Calculated properties

Within r2SCAN meta-GGA, CuAl2O4 [I41/amd] is found to have an enthalpy of formation of -2.52 eV atom⁻¹. Experiment gives CuAl2O4 (Fd-3m) a formation enthalpy of -2.6984 eV/atom (298 K).
PbZrO3 [P4mm] was studied in r2SCAN meta-GGA, where its enthalpy of formation equals -2.70 eV atom⁻¹.
Within r2SCAN meta-GGA, cubic Laves phase Pt2Eu is found to have an enthalpy of formation of -1.06 eV atom⁻¹.
ZnGdAsO [P4/nmm] was studied in r2SCAN meta-GGA, where its enthalpy of formation equals -2.00 eV atom⁻¹.
RbCoF3 [Pm-3m] was studied in r2SCAN+U, where its enthalpy of formation equals -2.68 eV atom⁻¹.
Within r2SCAN meta-GGA, In2GeS4 [C2/m] is found to have an enthalpy of formation of -0.55 eV atom⁻¹.
Within r2SCAN meta-GGA, NiRhP [P4/nmm] is found to have an enthalpy of formation of -0.71 eV atom⁻¹.
Ce2Br5 (cerium bromide) [P2_1/m] was studied in r2SCAN+U, where its enthalpy of formation equals -2.19 eV atom⁻¹.
InRb3OS2 [C2/m] was studied in r2SCAN+rVV10, where its enthalpy of formation equals -1.39 eV atom⁻¹.
Within r2SCAN+rVV10, RbFeSe2 (rubidium iron selenide) [C2/c] is found to have an enthalpy of formation of -0.93 eV atom⁻¹.
germanium(IV) sulfate [C2/c] was studied in r2SCAN+rVV10, where its enthalpy of formation equals -1.37 eV atom⁻¹.
Within r2SCAN meta-GGA, Yb2Sn2O7 [Fd-3m] is found to have an enthalpy of formation of -2.64 eV atom⁻¹. When it is measured, the formation enthalpy is -3008 kJ/mol (drop solution calorimetry with the oxides' enthalpies).
Within r2SCAN meta-GGA, Lu11Y5O24 [C2] is found to have an enthalpy of formation of -3.86 eV atom⁻¹.
Within r2SCAN meta-GGA, double perovskite ReMnBa2O6 is found to have an enthalpy of formation of -2.51 eV atom⁻¹.
Within r2SCAN meta-GGA, spinel In5AgS8 is found to have an enthalpy of formation of -0.72 eV atom⁻¹.
Within r2SCAN+rVV10, ScSbTe3 [Pnma] is found to have an enthalpy of formation of -0.76 eV atom⁻¹.
Within r2SCAN meta-GGA, SrZnHf2N4 [Cmcm] is found to have an enthalpy of formation of -1.42 eV atom⁻¹.
Ba3Sc4O9 [R-3] was studied in r2SCAN meta-GGA, where its enthalpy of formation equals -3.52 eV atom⁻¹.
Within r2SCAN+rVV10, Pb6S5 (lead sulfide) [C2/m] is found to have an enthalpy of formation of -0.51 eV atom⁻¹.
Hg3BeS4 [I-42m] was studied in r2SCAN meta-GGA, where its enthalpy of formation equals -0.44 eV atom⁻¹.
LuRu3O9 (lutetium ruthenium oxide) [P2_1/m] was studied in r2SCAN meta-GGA, where its enthalpy of formation equals -1.61 eV atom⁻¹.
Within r2SCAN+rVV10, wurtz-stannite GaCd2AgSe4 [Pmn2_1] is found to have an enthalpy of formation of -0.62 eV atom⁻¹.
Within r2SCAN meta-GGA, LuBi3O6 (lutetium bismuth oxide) [R-3] is found to have an enthalpy of formation of -1.86 eV atom⁻¹.
La4K5Si4O16F [I-4] was studied in r2SCAN meta-GGA, where its enthalpy of formation equals -3.19 eV atom⁻¹.